First-principles data

LiCoCrO$_{4}$ (#15) was studied in r²SCAN+U, where its computed minimum direct band gap equals 0.91 eV.
Within DFT-HSE06, Ce$_{2}$InBr$_{8}$ (#12) is found to have a computed minimum direct band gap of 0.89 eV.
Within DFT-HSE06, NaUTiO$_{5}$ (#15) is found to have a computed minimum direct band gap of 3.86 eV.
UAg2Cs2Te4 (C2/m) was studied in r²SCAN+rVV10, where its computed minimum direct band gap equals 0.53 eV.
Within r²SCAN+rVV10, Tl2GeBr4 (C2/m) is found to have a computed minimum direct band gap of 1.81 eV and a computed E$_{g}$ (with SOC) of 1.71 eV.
RbKPdS2 (Imm2) was studied in DFT-HSE06, where its computed minimum direct band gap equals 2.85 eV and its computed E$_{g}$ (with SOC) equals 2.25 eV.
orthorhombic Sr$_{2}$Ge (#62) was studied in DFT-HSE06, where its computed minimum direct band gap equals 0.81 eV and its computed E$_{g}$ (with SOC) equals 0.81 eV.
OsCl2F2 (Cmmm) was studied in DFT-HSE06, where its computed minimum direct band gap equals 2.79 eV.
CsK$_{2}$BiCl$_{6}$ (#15) was studied in DFT-HSE06, where its computed minimum direct band gap equals 4.80 eV, its computed E$_{g}$ (with SOC) equals 3.70 eV and its computed E$_{g}$^dir (with SOC) equals 3.73 eV.
Within DFT-HSE06, C26H16N2S2 (P-1) is found to have a computed minimum direct band gap of 2.18 eV and a computed E$_{g}$ (with SOC) of 2.18 eV.
Within DFT-HSE06, Cm$_{2}$MoN$_{4}$ (#70) is found to have a computed minimum direct band gap of 1.87 eV and a computed E$_{g}$ (with SOC) of 1.67 eV.
Sn$_{2}$P$_{2}$Se$_{6}$ (#7) was studied in DFT-HSE06, where its computed minimum direct band gap equals 2.15 eV, its computed E$_{g}$ (with SOC) equals 1.94 eV and its computed E$_{g}$^dir (with SOC) equals 2.11 eV. When it is measured, the band gap is 2.0 eV (77 K).
Within DFT-HSE06, K$_{2}$Cd$_{3}$Te$_{4}$ (#62) is found to have a computed minimum direct band gap of 2.36 eV, a computed E$_{g}$ (with SOC) of 2.11 eV and a computed E$_{g}$^dir (with SOC) of 2.11 eV. Experiment gives K2Cd3Te4 (phase not stated) a band gap of 2.26 eV.
FrPrTe2 (R-3m) was studied in r²SCAN+rVV10 (remark: 4f levels left out), where its computed minimum direct band gap equals 2.14 eV, its computed E$_{g}$ (with SOC) equals 1.23 eV and its computed E$_{g}$^dir (with SOC) equals 1.85 eV.
CsGaHP$_{3}$O$_{10}$ (#29) was studied in DFT-HSE06, where its computed minimum direct band gap equals 7.01 eV and its computed E$_{g}$ (with SOC) equals 7.01 eV.
Zn$_{2}$SiO$_{4}$ phase III was studied in DFT-HSE06, where its computed minimum direct band gap equals 4.71 eV and its computed E$_{g}$ (with SOC) equals 4.71 eV. When Zn2SiO4 (willemite, R-3) is measured, the band gap is 5.4 eV.